Calculated properties

Zn-site Cu (CuZn) (site 3 of 3) in Ag2CdZn3Ga2S8 [P1, triclinic] (1/6 substitution) was studied in PBEsol, where its unit cell dimension a equals 6.378 angstrom, its length of lattice vector b equals 6.616 angstrom, its unit-cell parameter c equals 7.791 angstrom, its average distance from the impurity site to the 4 nearest atoms equals 2.256 angstrom and its per-atom volume change ΔV/V0 equals -0.817 %.
Within HSE06, a neutral Sb vacancy (VSb) (site 1 of 2) in FrRbSb3 [Fmmm, orthorhombic] (supercell size: 30 atoms) is found to have a theoretical E_LUMO − E_HOMO of 0.000 eV.
Within r2SCAN, S substituting for Br in a sheet of CdMn2Br6 (1 in 24) is found to have a net spin magnetization integrated over the cell of 39 μB and a maximum site-projected spin moment of 4.614 μB.
Within r2SCAN, Y2Hf3TiRh6 [I4mm, tetragonal] is found to have a ΔEf of -0.91 eV/atom.
Within PBEsol, VCr3Mo2Ge2 [C2, monoclinic] is found to have a density of electronic states g(E) within roughly 0.4 eV on either side of the Fermi level of 0.644 states/eV per atom and a ΔH_mix relative to Cr3Mo3Ge2 (R32) and V3Cr3Ge2 (R32) of -2.830 meV per atom.
Within BLYP, the (110) surface plane of Sc2NbZn [P4/mmm, tetragonal] (4.3 Å thick film) is found to have an electron work function of 2.45 eV.
A (001) film of Rh3Ni4 (~12 Å thick ({100} of the parent cubic lattice), outermost Rh replaced by Ru) was studied in HISS, where its density of electronic states g(E) within roughly 0.2 eV on either side of the Fermi level equals 0.315 states/eV per atom, its degree of spin polarisation around EF equals -31.01 % and its maximum site-projected spin moment equals 2.143 μB.
In3AlO6 [R-3] was studied in HSE06, where its theoretical largest gap near EF equals 3.308 eV and its theoretical E_LUMO − E_HOMO equals 3.308 eV.
A (0001) film of RuIr2Co2 (about 10 Å thick (on the ordered crystal's own axes), with Ag for the outermost Ir) was studied in optB86b-vdW, where its density of electronic states g(E) within roughly 0.2 eV on either side of the Fermi level equals 1.023 states/eV per atom, its degree of spin polarisation around EF equals -32.05 % and its maximum site-projected spin moment equals 1.141 μB.
Within HSE06, NpRh3 [R-3m, rhombohedral] (remark: doubtful) is found to have a cell volume per atom of 16.3 Å^3/atom. Experimentally, NpRh3 (Pm-3m) has a volume of 16.41 Å³/atom (diffraction).
Zn-site Hg (HgZn) in MgCd2Zn2O5 [I-4m2, tetragonal] (1/10 substitution) was studied in vdW-DF3-opt2 (remark: doubtful: it includes the strain energy of another functional's geometry), where its substitutional energy equals 2.59 eV.
The (010) surface of Na2CN2 [C2/m] (4.9 Å film) was studied in r2SCAN, where its ionization potential equals 4.54 eV.
Within r²SCAN+SOC, the (010) surface plane of Ti3Mo2Pt [Cmmm, orthorhombic] (19.9 Å thick film) (remark: doubtful: it includes the strain energy of another functional's geometry) is found to have a surface formation energy of 2.27 J/m².
Within r2SCAN, D019 Ni3In is found to have a total magnetic moment per atom of 0.20 Bohr magnetons per atom.
A neutral C vacancy (VC) (next to 1 Ti and 5 Zr) in Zr2TiC2 [C2/m, monoclinic] (supercell size: 30 atoms) was studied in r²SCAN+SOC, where its density of electronic states g(E) within roughly 0.4 eV on either side of the Fermi level equals 0.503 states/eV per atom.
Within r²SCAN+rVV10, Zn-site Li (LiZn) in Rh4ZnGe2 [P4/mmm, tetragonal] (1/4 substitution) (remark: doubtful: it includes the strain energy of another functional's geometry) is found to have a substitutional energy of -0.26 eV.
Within r²SCAN+rVV10, the (100) surface of CaFeO3 [Pnma] (5.3 Å film) is found to have a maximum site-projected spin moment of 2.997 μB.
Ni-site Al (AlNi) in Mn5Ni [P-62m, hexagonal] (doped with 25% aluminum) was studied in LDA, where its density of electronic states g(E) within roughly 0.4 eV on either side of the Fermi level equals 1.242 states/eV per atom.
Within HLE16, a neutral Hf vacancy (site 1 of 2) in a sheet of Hf3PtS8 (36-atom cell) is found to have an electron work function of 7.87 eV.
Within PBEsol, Au-site Pd (PdAu) (site 1 of 3) in Ni3Au5 [Cmmm, orthorhombic] (1/20 substitution) is found to have a density of electronic states g(E) within roughly 0.4 eV on either side of the Fermi level of 1.387 states/eV per atom, a degree of spin polarisation around EF of -21.68 %, a net spin magnetization integrated over the cell of 2.53 μB and a maximum site-projected spin moment of 0.243 μB.
A neutral B vacancy (VB) (site 3 of 5) in AlB5P4As2 [P3m1, trigonal] (vs. pure elements, 36 atoms/cell) was studied in r2SCAN, where its formation energy equals 3.47 eV.
Pd3Ag2Sn [Cmmm, orthorhombic] was studied in r2SCAN, where its unit cell dimension a equals 4.290 angstrom, its length of lattice vector b equals 12.47 angstrom, its unit-cell parameter c equals 3.707 angstrom, its density ρ equals 10.95 g/cm³, its mean NN distance equals 2.759 angstrom and its separation of the closest pair of atoms equals 2.711 angstrom.
Within HSE06, Rb2VSe5 [C2, monoclinic] (remark: not the ground state) is found to have a maximum site-projected spin moment of 1.123 μB.
Within PBEsol, the (110) surface of TiIr8 [I4/mmm] (11.5 Å film) is found to have an electron work function of 5.37 eV.